Calculated properties

| Compound | Symmetry | Method | Cell volume per atom [Å³/atom] | experimental value |
|---|---|---|---|---|
| CuTe | F4̄3m, no. 216 | DFT-PBE | 25.6 | CuTe (Pmmn): volume 22.45 Å³/atom (diffraction) |